Simulation summary

HInO2 (Pmn2_1, orthorhombic) was studied in r²SCAN, where its mean atomic volume equals 10.0 Å^3/atom. When it is measured, the volume is 9.80 Å³/atom (diffraction).